When CsSc3Zr4N8 (cesium scandium zirconium nitride) [P3m1] is calculated with r2SCAN+rVV10, the theoretical bandgap energy is 0.0 eV.
We ran DFT (r2SCAN) on Cr3BO6 (101) [Pnma] and found that its surface energy σ is 1.7 J/m².
We ran DFT (r2SCAN) on Hf7B10N2 (10-16) [P-6m2] and found that its surface energy σ is 2.8 J/m².
When BiZr31O64 (bismuth zirconium oxide) [Amm2] is calculated with DFT (r2SCAN), the heat of formation is -3.6 eV/atom.
We ran DFT (r2SCAN) on V2Sr2AsO3 [P2/c] and found that its incompressibility is 95 GPa.
We ran r2SCAN+rVV10 on Ba6Ge3B4N4 [Pm] and found that its volumetric mass density is 4.64 g/cm^3, its energy relative to competing phases is 74 meV/atom, its cohesive energy is 5.05 eV/atom and its DOS at the Fermi level is 0.02 per eV per atom.
When Be5Sb2Te4 [I41/amd] is calculated with r2SCAN+rVV10, the modulus of rigidity (G) is 41 GPa and the Young's modulus is 100 GPa.
We ran the study of doping limits (r2SCAN, against HSE06's band edges) on AlSi29C29N [P31m] and found that its E_F − E_V at the p-type doping limit is 0.90 eV, its n-type doping limit below the conduction band minimum is 1.02 eV and its minimum of the electron and hole doping limits is 0.90 eV.
We ran DFT (r2SCAN) on Cs2Ca2S3O12 [P2_13] and found that its volumetric mass density is 3.40 g/cm^3, its energy relative to competing phases is -8 meV/atom and its cohesive energy is 4.82 eV/atom.
When the point defect V_Ni⁰ in Ni19FeO20 (nickel iron oxide) [P-1] is calculated with r2SCAN+U, the vacancy-induced change in total magnetic moment is 0.00 Bohr magnetons.
We ran r2SCAN+rVV10 on AcO [R-3m] and found that its modulus of rigidity (G) is 31 GPa and its Young's modulus is 83 GPa.
We ran DFT (r2SCAN) on alpha-AlAsO4 and found that its net magnetization is 0.0 μB per atom.
We ran DFT (r2SCAN) on Zr9Sn4N6 (zirconium tin nitride) [R-3m] and found that its net magnetization is 0.0 μB per atom.
We ran hybrid DFT (HSE06) on Zn2NH2F3 [P2_1] and found that its theoretical bandgap energy is 5.4 eV.
When ZrNiP2 [P4/nmm] is calculated with DFT (r2SCAN), the net magnetization is 0.0 μB per atom.
When a (001) slab of BiHgF8 (bismuth mercury fluoride) [P-1] (atoms: as cut) is calculated with r2SCAN+rVV10, the semilocal IP is 10.65 eV and the E_vac − E_CBM (semilocal DFT) is 8.85 eV.
We ran r2SCAN+rVV10 on ZnSe [Pbam] and found that its incompressibility is 64 GPa. Measurements on ZnSe (F-43m) find a bulk modulus of 64.57 GPa.
We ran DFT (r2SCAN) on intermetallic BaLaPt50 [R-3] (remark: the magnetic order is undecided) and found that its net magnetization is 0.1 μB per atom.
When a (100) slab of Cu3O4 (copper oxide) [Cmmm] is calculated with r2SCAN+U+rVV10, the surface energy σ is 0.5 J/m².
When Sn2Mg6NaRb3O12 [C2/m] is calculated with r2SCAN+rVV10, the net magnetization is 0.0 μB per atom.
When LaSeO3F [P2_1/c] is calculated with DFT (r2SCAN), the volumetric mass density is 5.19 g/cm^3, the energy relative to competing phases is 4 meV/atom and the cohesive energy is 5.23 eV/atom.
When a (01-12) slab of CuAlF6 (copper aluminum fluoride) [R-3] is calculated with HSE06, as a correction to r2SCAN+rVV10, the HSE06 ionization potential is 13.44 eV.
We ran hybrid DFT (HSE06) on Zn3WO6 (zinc tungsten oxide) [Pa-3] and found that its theoretical min. direct gap is 4.19 eV.
We ran DFT (r2SCAN) on the (12-32) surface of Hf2TaW3 [P-3m1] and found that its work function Φ is 4.0 eV.
When ZrAuGa [P-6m2] is calculated with DFT (r2SCAN), the net magnetization is 0.0 μB per atom.
When LiCuO2 (lithium copper oxide) [C2/c] is calculated with r2SCAN+U, the heat of formation is -1.2 eV/atom.
We ran DFT (r2SCAN) on CsIrO3 (cesium iridium oxide) [P6_3/mmc] and found that its incompressibility is 39 GPa.
When Mg5W2N7 (magnesium tungsten nitride) [P-1] (no spin) is calculated with DFT (r2SCAN), the theoretical min. direct gap is 0.99 eV.
When intermetallic RbZn13 [Fm-3c] (face: (1 0 0)) is calculated with DFT (r2SCAN), the surface energy weighted by Wulff facet area fractions is 0.91 J/m², the equilibrium crystal shape (ECS) flatness is 1, the elongation of the equilibrium crystal habit is 1, the ECS sphericity is 0.98, the energy of formation of a 5 nm nanocrystal is 0.031 eV/atom and the relative area of the {100} form in the equilibrium morphology is 26 %.
When Ga2V4O9 (gallium vanadium oxide) [P-3c1] is calculated with hybrid DFT (HSE06), the net magnetization is 0.0 μB per atom.
When B11 TiAg [P4/nmm] is calculated with DFT (r2SCAN), the heat of formation is -0.1 eV/atom. Measurements on it find a formation enthalpy of -3.199 kJ/mol (powder, direct synthesis calorimetry).
When Na2PaI6 (sodium protactinium iodide) [Pnnm] is calculated with r2SCAN+rVV10, the theoretical bandgap energy is 1.1 eV.